* Al2GaIn2Sb5 [C2, monoclinic]: PET-OMat-S (machine-learned potential) (remark: without LO-TO splitting) top zone-centre optical mode 290 cm^-1
* MoSe6W2, two-dimensional crystal: DFT (PBEsol) (remark: without LO-TO splitting) top zone-centre optical mode 338 cm^-1
* AgAlCuRh [F-43m, cubic]: SevenNet-0 (machine-learned potential) (remark: without LO-TO splitting) top zone-centre optical mode 229 cm^-1
* SSe2Zn3 [I-4m2, tetragonal]: Stillinger-Weber (force field) (remark: without LO-TO splitting) top zone-centre optical mode 437 cm^-1
* Ba2Li2CS [P-6m2]: PET-MAD-S 1.6 (machine-learned potential) (remark: without LO-TO splitting) top zone-centre optical mode 420 cm^-1
* AlB2-type ScB2 [P6/mmm], +2% uniaxial strain along [11-20]: SevenNet-l3i5 (machine-learned potential) (remark: without LO-TO splitting) top zone-centre optical mode 590 cm^-1
* rock-salt rubidium fluoride [Fm-3m, cubic]: DFT (PBE) (remark: without LO-TO splitting) top zone-centre optical mode 132 cm^-1 [measured: highest zone-centre phonon 156 cm⁻¹ (far-infrared reflection)]
* TaIrCoAl [P4mm]: DFT (PBEsol) (remark: without LO-TO splitting) top zone-centre optical mode 352 cm^-1
* La4N2S3 [Pnnm, orthorhombic]: DFT (PBE) (remark: without LO-TO splitting) top zone-centre optical mode 502 cm^-1
* Al8CoNi3 [P4/mmm, tetragonal]: SevenNet-l3i5 (machine-learned potential) (remark: without LO-TO splitting) top zone-centre optical mode 333 cm^-1
* TiN (titanium mononitride), -1% [001] uniaxial strain: GFN1-xTB (tight binding) (remark: without LO-TO splitting) top zone-centre optical mode 315 cm^-1
* CsCl-type CsBr [Pm-3m], at 1.5 GPa: DFT (r2SCAN) (remark: without LO-TO splitting) top zone-centre optical mode 87 cm^-1 [measured: CsBr (Pm-3m) at ambient pressure: highest zone-centre phonon 76.39 cm⁻¹ (measured phonon dispersion)]
* Al2O3 (aluminium oxide) [R3m, rhombohedral], +0.8% [0001] uniaxial strain: DFT (PBE) (remark: without LO-TO splitting) top zone-centre optical mode 829 cm^-1 [measured: unstrained Al2O3 (corundum, R-3c): highest zone-centre phonon 751 cm⁻¹ (ceramic, Raman backscattering)]
* CuSbTe2 [Pnma]: PET-OMAD-S+D3(BJ) (machine-learned potential) (remark: without LO-TO splitting) top zone-centre optical mode 210 cm^-1
* CsHgAs3O6 [R3]: MACE-MPA-0 (machine-learned potential) (remark: without LO-TO splitting) top zone-centre optical mode 744 cm^-1
* Cd2AsH [P4/mmm]: DFT (r2SCAN) (remark: without LO-TO splitting) top zone-centre optical mode 551 cm^-1
* Ge2Si [Imm2, orthorhombic], under an applied pressure of 8 GPa: DFT (r2SCAN) (remark: without LO-TO splitting) top zone-centre optical mode 452 cm^-1
* zinc-blende cuprous chloride, [001] axis strained by +2%, remaining dimensions unchanged: MACE-MPA-0 (machine-learned potential) (remark: without LO-TO splitting) top zone-centre optical mode 136 cm^-1 [measured: unstrained CuCl (F-43m): highest zone-centre phonon 166 cm⁻¹ (4.2 K, inelastic neutron scattering)]
* Al2FeLa3O9 [Cmmm, orthorhombic]: MACE-MPA-0 (machine-learned potential) (remark: without LO-TO splitting) top zone-centre optical mode 654 cm^-1
* MoSi6W2 [C222, orthorhombic]: DFT (PBEsol) (remark: without LO-TO splitting) top zone-centre optical mode 421 cm^-1
* AlCd2Mn [Fm-3m, cubic]: DFT (PBEsol) (remark: without LO-TO splitting) top zone-centre optical mode 204 cm^-1
* CuTa [P4/nmm, tetragonal]: PET-OMat-S (machine-learned potential) (remark: without LO-TO splitting) top zone-centre optical mode 198 cm^-1
* NbW [Pm-3m, cubic]: DFT (PBEsol) (remark: without LO-TO splitting) top zone-centre optical mode 236 cm^-1
* Si2N2O [Cmc21], +3.6% biaxial strain in the (010) plane, other dimensions held: DFT (PBEsol) (remark: without LO-TO splitting) top zone-centre optical mode 977 cm^-1